First-principles data

Calculations on ReO3-type WO₃ (-0.75% biaxial strain in the (110) plane) with SevenNet-0 (machine-learned potential) yield an atomic volume of 14.3 Å³ per atom. Measurements on unstrained WO3 (P21/c) find a volume of 13.24 Å³/atom (diffraction).